Mg2HfZrRh2Ga2 [P-4m2]
functional: BLYP
calculated band gap: 0.00 eV

PbGe2SeTe2 [#71]
functional: DFT-r2SCAN
density ρ: 6.875 g/cm^3
avg. NN distance rNN: 2.952 Å
a-axis length: 4.263 Å
lattice constant b: 6.038 Å
cell length c: 12.89 Å
⟨d⟩ from the Pb site to its 6 NNs: 3.141 Å

trigonal Te [P3121]
functional: DFT-r2SCAN
remark: without LO-TO splitting
highest optical phonon frequency at Γ: 142 cm⁻¹
measured: highest zone-centre phonon = 140 cm⁻¹ (trigonal, 300 K, Raman scattering)

La2Au4AgSn3 [#115]
functional: PET-OMat-S (machine-learned potential)
frequency of the lowest Γ-point optical mode (negative values denote imaginary frequencies): -29.59 cm⁻¹

BaIn2SnO6 [R-3]
functional: DFT-r2SCAN
mean atomic volume: 16.9 Å3/atom

LiCdBN2 [I-4m2]
functional: TASK
hole conductivity effective mass (directional harmonic mean): 0.919 m₀

NbNi6Si [#123]
functional: DFT-PBEsol
mean density of states in a window of roughly ±0.2 eV centred on EF: 0.590 states/eV per atom

tin disulfide [#166]
functional: rev-vdW-DF2
bulk modulus: 34 GPa
measured: SnS2 (P-3m1): bulk modulus = 27.9 GPa

Pb4BiSbBr2 [Imma]
functional: DFT-r2SCAN
mean atomic volume: 34.2 Å3/atom

FePdPt2Ni4 [#115], at a pressure of 3 GPa
functional: DFT-PBEsol
volume change: -1.259 %

SrLiAs [P63/mmc]
functional: DFT-PBEsol
calculated band gap: 1.06 eV

Mg2SnSiAs4 [#82], biaxial ε∥ = -1%, (100) plane
functional: DFT (LDA)
me*: 0.11 m₀

Y2SSe2 [R3m]
functional: rev-vdW-DF2
frequency of the lowest Γ-point optical mode (negative values denote imaginary frequencies): 60.10 cm⁻¹

HfFeIr6 [#225]
functional: DFT-r2SCAN
remark: not the ground state
net magnetic moment μ: 0.45 μB/atom

CoPd5 [#187]
functional: r²SCAN+rVV10
mean density of states in a window of roughly ±0.2 eV centred on EF: 1.106 states/eV per atom
spin polarization near EF: -64.42 %
maximum local spin moment: 2.235 μB

LiNbO3-type lithium tantalate, sheared by +3.38% between the [0001] and [11-20] axes
functional: LAK
remark: doubtful
hole conductivity effective mass (directional harmonic mean): 2.053 m₀